According to MACE-MPA-0 (machine-learned potential), trigonal C2SiTa (P3m1) has a mean atomic volume of 12 A^3/atom.

According to rev-vdW-DF2, 3R graphite (C) (+1.5% biaxial strain in the (0001) plane) has a mean atomic volume of 9 A^3/atom. In experiments on unstrained C (R-3m), the volume is 8.74 Å³/atom (diffraction).

According to LDA, cubic Ni2Y (Fd-3m) has a volumetric mass density of 8.025 g cm⁻³, a nearest-neighbor distance averaged over all atoms of 2.613 angstrom, a unit-cell edge length a of 6.990 angstrom and an avg. NN distance at the Ni site (6 neighbors) of 2.471 angstrom. When it is measured, a = 7.154 Å (diffraction).

At the SevenNet-0 (machine-learned potential) level, hexagonal Ca7La (P-6m2) shows a mean atomic volume of 42 A^3/atom.

At the RPBE level, B2 CoTi (Pm-3m) (remark: doubtful) shows a density of electronic states g(E) within roughly 0.2 eV on either side of the Fermi level of 0.832 states/eV per atom and a spin polarization near EF of 55.57 %.

According to CHGNet 0.3.0 (machine-learned potential), tetragonal CrO (P42/mmc) (-0.8% biaxial strain in the (001) plane) has a mean atomic volume of 13 A^3/atom.

At the optB88-vdW level, orthorhombic BaF6Te (Fdd2) (+1% uniaxial strain along [010]) (remark: doubtful) shows a direction-averaged hole mass mh (harmonic mean) of 6.449 m_e.

At the PET-OMAD-S (machine-learned potential) level, C40 Si2Ta shows a θD from the mean sound velocity of 504.9 K. Experiment gives Si2Ta (P6222) a Debye temperature of 465 K (calorimetric, low-temperature specific heat).

At the PBEsol level, orthorhombic Si4TiW (Amm2) shows an enthalpy of formation of -0.3 eV/atom.

According to PBEsol, tetragonal AlNbO4 (P-4m2) has a volumetric mass density of 5.227 g cm⁻³, a nearest-neighbor distance averaged over all atoms of 1.900 angstrom, a unit-cell edge length a of 3.377 angstrom, a lattice parameter c of 5.124 angstrom and an avg. NN distance at the Al site (4 neighbors) of 1.901 angstrom.

At the PBE level, hexagonal AsCs2SeY (P-6m2) shows a computed E_gap of 0.0 eV.

At the PBEsol level, MgHgNF (P3m1) shows a volumetric mass density of 6.745 g cm⁻³, a nearest-neighbor distance averaged over all atoms of 2.006 angstrom, a unit-cell edge length a of 3.491 angstrom, a lattice parameter c of 6.014 angstrom and an avg. 1NN shell distance (Hg site) of 2.046 angstrom.

According to PW91, CdMgTe2 (R3m) has a mean atomic volume of 36 A^3/atom.

According to PBE, a 2D sheet of Br4CdFe (on the lattice of MnFeBr4) has a magnetic moment of 0.7 μB per atom.

At the LDA level, trigonal ordered Ge0.25Si0.75 (P3m1) shows a mean atomic volume of 20 A^3/atom.

According to PBE, monoclinic GeN4Si2 (Pm) (-2% biaxial strain in the (001) plane) has a maximum first-shell Ge–neighbour separation r_max of 1.870 angstrom and a lattice strain Δd/d0 of the (001) planes of 1.486 %.

At the PBEsol level, trigonal As2B3Sb (P3m1) (-0.8% uniaxial strain along [0001]) shows a mean atomic volume of 15 A^3/atom.

According to r2SCAN+rVV10, TiSiO4 (P63mc) has a CBM effective mass of 2.92 m_e.

According to HSE06@PBE, a 2D sheet of Sb2Te3 has an E_vac − E_CBM of 4.0 eV.

At the LDA level, cubic ordered K1.5Li0.5O (Pn-3m) (remark: doubtful: it includes the strain energy of another functional's geometry) shows an enthalpy of formation of -1.4 eV/atom.

According to PBE, MnS (P63/mmc) (at 20 GPa) has a mean atomic volume of 12 A^3/atom. Experiment gives MnS (F-43m) at ambient pressure a volume of 21.95 Å³/atom (diffraction).

According to r2SCAN, LaBiAl2O6 (I-42m) has a mean atomic volume of 11 A^3/atom.

At the PBE level, hexagonal Mn6ScSn6 (P6/mmm) shows a highest spin magnetic moment among all atomic sites of 2.340 μB. Experimentally, it has an ordered moment of 2.15 μB (for Mn, roughly, at 2 K, by neutron diffraction).

According to PBE, Na2PtO2 (Immm) (+1.2% biaxial strain in the (001) plane) has a mean atomic volume of 14 A^3/atom. Experimentally, unstrained Na2PtO2 (Immm) has a volume of 13.71 Å³/atom (diffraction).